Calculated properties

Formula & Space group & Case & Method & Remark & Result & experiment \\
\hline
HfO$_{8}$TiVZr & Pm & - & DFT-PBE & doubtful: the gap is so narrow that the bands may be inverted & conduction-band effective mass 1.37 m_0 & - \\
(100) As$_{3}$Ga$_{3}$In$_{2}$N$_{2}$ surface & Imm2 & 7.8 Å thick & DFT-PBE & - & valence band maximum below the vacuum level 4.67 eV & - \\
Zn2Sn2AsP3 & C2 & - & DFT-r2SCAN & - & theoretical density 4.788 g/cm³; mean NN distance 2.425 Å; lattice parameter a 12.78 Å; unit-cell edge length b 5.697 Å; cell length c 5.708 Å; cell angle beta (conventional cell) 116.5 deg & - \\
PbS$_{2}$Se$_{2}$Sn$_{3}$ & P4/mmm & - & PET-OMat-S (machine-learned potential) & doubtful: the cell and its end members may not have kept one structure & mixing enthalpy with respect to Pm$\bar{3}$m Sn$_{3}$PbSe$_{4}$ and Pm$\bar{3}$m Sn$_{3}$PbS$_{4}$ 17.79 meV atom⁻¹ & - \\
CGe$_{2}$O$_{2}$ & I$\bar{4}$m2 & two-dimensional (2D) nanosheet, number of layers: 5 & PBEsol+D3(BJ) & - & valence band maximum below the vacuum level 7.43 eV & - \\
(110) fluorite strontium fluoride surface & Fm$\bar{3}$m & 12.0 Å thick & DFT-PBE & - & surface formation energy 0.67 J/m^2 & SrF2 (fluorite, Fm-3m): surface energy = 0.356 J/m² (controlled cleavage) \\
LuO$_{8}$ScTa$_{2}$ & P2 & Nb at the Ta position (site 1 of 2), 1-in-4 replacement & DFT-PBEsol & - & substitution energy 0.52 eV & - \\
Sc$_2$AlIn$_2$GaN$_6$ & C2, no. 5 & - & SevenNet-l3i5 (machine-learned potential) & - & E$_{form}$ -0.71 eV atom⁻¹ & - \\
GeSb$_{2}$Te$_{4}$ (GST124) & - & Pb at the Sb position (site 2 of 2) in a sheet, with 12.5% lead & DFT-HSE06 & - & calculated largest energy gap near the Fermi level 0.596 eV; calculated energy gap between occupied and unoccupied states 0.000 eV; total magnetic moment per cell 1 μB; largest single-site spin moment (m$_{max}$) 0.066 μB & - \\
Co$_{9}$MoNbTa & R3m & - & SevenNet-l3i5 (machine-learned potential) & - & shear modulus (VRH average) 62.94 GPa; Hill Young's modulus E$_{H}$ 173.0 GPa; elastic stiffness constant C$_{11}$ 323.2 GPa; elastic stiffness constant C$_{12}$ 204.2 GPa; elastic stiffness constant C$_{13}$ 164.5 GPa; elastic stiffness constant C$_{33}$ 350.4 GPa & - \\
CoCuSi2 & Pmn21 & - & PET-OMat-S (machine-learned potential) & doubtful: it relaxed to a cell whose proportions differ from the given one's by over 8% & lowest ω$_{opt}$(Γ) (< 0 if imaginary) 132.1 cm⁻¹ & - \\
BiSb (bismuth antimonide) & P2$_{1}$/m & - & DFT-PBE & - & V/N 34.7 Å³/atom & - \\
ordered Al$_{0.2}$In$_{0.6}$Ga$_{0.2}$P & Pm, no. 6 & - & MACE-MPA-0+D3(BJ) (machine-learned potential) & - & E$_{form}$ -0.28 eV atom⁻¹ & - \\
C$_{6}$SrTa$_{3}$ & R3m & - & PET-MAD-S 1.6 (machine-learned potential) & - & E$_{form}$ -0.02 eV atom⁻¹ & - \\
(11$\bar{2}$0) In$_{2}$NP surface & R3m & 5.7 Å thick & DFT-r2SCAN & - & valence band maximum below the vacuum level 5.18 eV & - \\
(100) PbSeSnTe surface & P4/nmm & 4.4 Å thick & DFT-r2SCAN & - & calculated minimum direct band gap 1.460 eV & - \\
SrTe & - & (001) film, about 13 Å thick & PW91 & - & valence band maximum below the vacuum level 4.15 eV & - \\
(11$\bar{2}$0) AlAsGaSb surface & P3m1 & 4.2 Å thick & DFT-PBEsol & - & valence band maximum below the vacuum level 5.38 eV & - \\
Ta4SeS & P4mm & sheet, 2 layers & DFT (LDA) & - & mean density of states in a window of roughly ±0.2 eV centred on E$_{F}$ 0.567 states/eV per atom & - \\
CoFe$_{2}$Ni & Pmmm & - & DFT-PBEsol & - & E$_{form}$ 0.01 eV atom⁻¹ & - \\
rhombohedral LaRbS2 & R-3m, No. 166 & V_La^0, 28-atom supercell, referenced to the pure elements & BLYP & doubtful: it includes the strain energy of another functional's geometry & energy of formation 9.74 eV & - \\
tetrataenite (FeNi) & - & (110)-oriented surface, 3.5 Å thick & DFT-PBE & - & magnetic moment 1.82 μ_B/atom & - \\
(110) cubic gallium antimonide surface & - & 6.6 Å thick & DFT-PBE & - & valence band maximum below the vacuum level 4.59 eV & ionisation energy = 4.76 eV (single crystal, (110) face, photoelectric threshold) \\
Cd$_{3}$CuTh$_{8}$ & P422 & Al at the Cd position (site 3 of 3), 1-in-6 replacement & DFT-r2SCAN & - & substitution energy -0.58 eV & - \\
Ge4Si & C2/m & (100) surface, 11.6 Å film, hydrogen-capped & HSE06@PBE & - & calculated minimum direct band gap 1.616 eV & Si0.2Ge0.8 (hexagonal (lonsdaleite, 2H) random alloy, P63/mmc): band gap = 0.57 eV (nanostructure, 4 K, photoluminescence) \\
tetragonal WSi2 & I4/mmm & (001) surface, 7.9 Å film & DFT-PBEsol & doubtful: it includes the strain energy of another functional's geometry & surface formation energy 2.74 J/m^2 & - \\
(010) CHf$_{3}$N$_{2}$ surface & Immm & 9.1 Å thick & DFT-PBEsol & - & mean density of states in a window of roughly ±0.2 eV centred on E$_{F}$ 0.213 states/eV per atom & - \\
(110) Cu$_{5}$Ni surface & C2/m & 9.8 Å thick & PET-OMat-S (machine-learned potential) & - & surface formation energy 1.80 J/m^2 & - \\
N$_{8}$SiTi$_{5}$ & I$\bar{4}$ & neutral Ti vacancy (site 1 of 2), simulation box of 28 atoms & DFT-r2SCAN & doubtful & total magnetic moment per cell 4 μB & - \\
C$_{8}$HfNb$_{2}$Ta$_{4}$Ti & P$\bar{1}$ & - & DFT-PBEsol & - & mean density of states in a window of roughly ±0.4 eV centred on E$_{F}$ 0.313 states/eV per atom; mixing enthalpy with respect to C2/m TiTa$_{2}$NbC$_{4}$ and C2/m HfTa$_{2}$NbC$_{4}$ 4.121 meV atom⁻¹ & - \\
(11$\bar{2}$0) Al$_{2}$CaSi$_{2}$ surface & P$\bar{3}$m1 & 8.3 Å thick & DFT-PBEsol & - & surface formation energy 0.99 J/m^2 & - \\
rock-salt TlBr & Fm-3m & (110) surface, 18.6 Å film & PW91 & doubtful: it includes the strain energy of another functional's geometry & surface formation energy 0.12 J/m^2 & - \\